When AgIn$_8$ in I4/mmm (P = 2 GPa) is calculated with PBEsol, the mean atomic volume is 23.3 Å³ per atom.

We ran rVV10 on InAl3STe5 in Cm (at 4.5 GPa) and found that its mean atomic volume is 27.4 Å³ per atom.

When TiFe$_6$Ge$_4$Si$_2$ in P6/mmm (uniaxial strain ∥ [1$\bar{1}$00]: +1.5%) is calculated with r²SCAN (remark: doubtful: this method may have relaxed the cell to another structure than the given one), the mean atomic volume is 13.2 Å³ per atom.

When Al$_3$NiRh in P3m1 is calculated with MS0, the mean atomic volume is 14.4 Å³ per atom.

We ran HSE06 on K$_3$TaSeTe$_3$ in R3m (uniaxial strain ∥ [0001]: +0.5%) and found that its mean atomic volume is 38.8 Å³ per atom.

When Co$_2$Pt in Cmcm (uniaxial strain ∥ [100]: -1.2%) is calculated with LDA, the mean atomic volume is 11.7 Å³ per atom.

When Ti3Sn in Cmcm (-4.5% biaxial strain in the (001) plane) is calculated with OFR2, the mean atomic volume is 16.4 Å³ per atom.

We ran PBEsol on chalcopyrite CuGaS$_2$ in I$\bar{4}$2d and found that its mean atomic volume is 18.3 Å³ per atom. In experiments on it, the volume is 18.75 Å³/atom (diffraction).

When Mn2Ir2Co2GaSi in P-4m2 (-0.75% biaxial strain in the (001) plane) is calculated with HSE06, the mean atomic volume is 12.9 Å³ per atom.

When MgIn$_2$Se$_4$ in R$\bar{3}$m is calculated with r2SCAN+D3(BJ), the mean atomic volume is 27.1 Å³ per atom.

When B-Ta$_2$O$_5$ (uniaxial strain ∥ [100]: -3%) is calculated with MACE-MPA-0 (machine-learned potential), the mean atomic volume is 12.2 Å³ per atom. Experiment gives unstrained Ta2O5 (Pmmm) a volume of 12.73 Å³/atom (diffraction).

We ran PBEsol on Sr$_2$PtCoSi$_2$ in P$\bar{4}$m2 (biaxially strained by +0.8% in the (001) plane) and found that its mean atomic volume is 22.7 Å³ per atom.

When Mg2ScPd9 in R-3m is calculated with r²SCAN, the mean atomic volume is 17.0 Å³ per atom.

When C$_{13}$H$_{10}$N$_4$S$_5$ in C2 (P = 1 GPa) is calculated with rVV10, the mean atomic volume is 11.5 Å³ per atom.

When Ag$_5$PO$_4$Te in P4/nmm is calculated with HSE06, the mean atomic volume is 16.9 Å³ per atom.

When TiNbV$_2$N$_4$ in P4/mmm (biaxially strained by +1% in the (110) plane) is calculated with PBEsol, the mean atomic volume is 9.4 Å³ per atom.

When CsTiS$_2$ in R3m is calculated with r²SCAN, the mean atomic volume is 23.7 Å³ per atom.

When Sn$_2$Pb$_2$SeTe$_3$ in I4/mmm is calculated with PET-OMAD-S (machine-learned potential), the mean atomic volume is 31.2 Å³ per atom.

When Ga2AlP3 in Cm (Cm order with 39% unlike pairs) is calculated with GFN1-xTB (tight binding), the mean atomic volume is 22.1 Å³ per atom.

We ran r2SCAN+rVV10 on Co3AuAl4 in P3m1 and found that its mean atomic volume is 13.8 Å³ per atom.

We ran HSE06 on Pd$_6$AgAl$_2$ in Fmmm and found that its mean atomic volume is 14.9 Å³ per atom.

When C16H12S2 in P21 is calculated with r2SCAN+D3(BJ) (remark: doubtful: the cell isn't fully relaxed), the mean atomic volume is 10.3 Å³ per atom. As measured, C16H12S2 (P21) has a volume of 10.77 Å³/atom (300 K, diffraction).

When KLaCl4 in P4/mmm is calculated with PBEsol, the mean atomic volume is 28.1 Å³ per atom.

When Ni2In-type BaF$_2$ (P = 12 GPa) is calculated with r²SCAN, the mean atomic volume is 14.6 Å³ per atom. In the lab, BaF2 (Fm-3m) at ambient pressure shows a volume of 19.86 Å³/atom (diffraction).

We ran PET-MAD-S 1.6 (machine-learned potential) on Sr$_3$WSe$_6$ in C2/m and found that its mean atomic volume is 29.0 Å³ per atom.

When Sc$_5$Co$_4$Pb in P4/mmm is calculated with PBEsol, the mean atomic volume is 16.5 Å³ per atom.

We ran PBEsol on YSc2AlN4 in Pmmm and found that its mean atomic volume is 11.3 Å³ per atom.

When MgLa$_2$ in I4/mmm (P = 4.5 GPa) is calculated with PET-MAD-S 1.6 (machine-learned potential) (remark: doubtful: it relaxed to a cell whose proportions differ from the given one's by over 8%), the mean atomic volume is 28.5 Å³ per atom.

We ran r²SCAN on Co$_2$C in Pnnm and found that its mean atomic volume is 8.9 Å³ per atom. In the lab, Co2C (Pnnm) shows a volume of 9.38 Å³/atom (diffraction).

When HfSn$_2$PtTe$_8$ in P2/m is calculated with rev-vdW-DF2 (remark: doubtful: it relaxed to a cell whose proportions differ from the given one's by over 8%), the mean atomic volume is 30.2 Å³ per atom.

We ran HSE06 on LiAgIn$_2$Se$_4$ in I$\bar{4}$ (biaxially strained by -1% in the (100) plane) and found that its mean atomic volume is 27.1 Å³ per atom.

We ran PBEsol on Ba$_3$Sc$_2$Cu$_2$O$_5$S$_2$ in I4/mmm and found that its mean atomic volume is 16.2 Å³ per atom.